Q: What does r²SCAN give for tetragonal MnCoSi₄ (P4/mmm) (at the lattice parameters of MnOsSi₄) (remark: without LO-TO splitting)?
A: The maximum zone-center phonon frequency (no LO-TO splitting) is 474 cm^-1.

Q: What does r²SCAN give for orthorhombic Mo₂Sn₃Ge (Fmm2) (at the lattice parameters of Mo₂Sn₃Pb) (remark: without LO-TO splitting)?
A: The maximum zone-center phonon frequency (no LO-TO splitting) is 208 cm^-1.

Task: estimate the PBEsol result for rhombohedral NiPtBr₆ (R3̄) (remark: not the ground state; without LO-TO splitting).
Answer: maximum zone-center phonon frequency (no LO-TO splitting) 216 cm^-1

Task: estimate the PBEsol result for CsCuCl2 (P4/nmm) (remark: without LO-TO splitting).
Answer: maximum zone-center phonon frequency (no LO-TO splitting) 251 cm^-1

Q: What does LDA give for tetragonal AgGaS₂ (under biaxial strain of +3% in the (110) plane) (remark: without LO-TO splitting)?
A: The maximum zone-center phonon frequency (no LO-TO splitting) is 347 cm^-1.
Measurements on unstrained AgGaS2 (I-42d) find a highest zone-centre phonon of 368 cm⁻¹ (a transverse E mode).

Q: What does PBEsol give for trigonal Ga₂AlP₂As (P3̄m1) (remark: without LO-TO splitting)?
A: The maximum zone-center phonon frequency (no LO-TO splitting) is 275 cm^-1.

Q: What does optPBE-vdW give for trigonal SrMg₂H₆ (P3̄1m) (under biaxial strain of -0.75% in the (112̄0) plane) (remark: without LO-TO splitting)?
A: The maximum zone-center phonon frequency (no LO-TO splitting) is 1345 cm^-1.

Task: estimate the optB88-vdW result for orthorhombic Zr₃Ru (Immm) (remark: without LO-TO splitting).
Answer: maximum zone-center phonon frequency (no LO-TO splitting) 220 cm^-1

Q: What does r²SCAN+D3(BJ) give for VN2S6 (R3) (+2.25% biaxial strain in the (0001) plane, other dimensions held) (remark: without LO-TO splitting)?
A: The maximum zone-center phonon frequency (no LO-TO splitting) is 741 cm^-1.

Q: What does SevenNet-0 (machine-learned potential) give for cubic Nb₂Ru₆B (Fm3̄m) (remark: without LO-TO splitting)?
A: The maximum zone-center phonon frequency (no LO-TO splitting) is 445 cm^-1.

Task: estimate the PBEsol result for monoclinic Sr₂Pb₄Te₅S (C2/m) (at the lattice parameters of Sr₂Sn₄Te₅S) (remark: without LO-TO splitting).
Answer: maximum zone-center phonon frequency (no LO-TO splitting) 211 cm^-1

Q: What does PET-OMat-S (machine-learned potential) give for trigonal Li₂BaCaSb₂ (P3̄m1) (remark: without LO-TO splitting)?
A: The maximum zone-center phonon frequency (no LO-TO splitting) is 347 cm^-1.

Task: estimate the HSE06 result for rhombohedral Nb₂Ti₃Ir (R3̄m) (at the lattice parameters of Zr₂Ti₃Ir) (remark: without LO-TO splitting).
Answer: maximum zone-center phonon frequency (no LO-TO splitting) 383 cm^-1

Q: What does PBEsol give for hexagonal GaAl₂N₃ (P6₃mc) (remark: without LO-TO splitting)?
A: The maximum zone-center phonon frequency (no LO-TO splitting) is 838 cm^-1.

Task: estimate the PBEsol result for hexagonal Hf₂GaC (P6₃/mmc) (remark: without LO-TO splitting).
Answer: maximum zone-center phonon frequency (no LO-TO splitting) 611 cm^-1

Task: estimate the r²SCAN result for tetragonal Cs₂RbTlCl₄ (I4/mmm) (+2% [001] uniaxial strain) (remark: without LO-TO splitting).
Answer: maximum zone-center phonon frequency (no LO-TO splitting) 137 cm^-1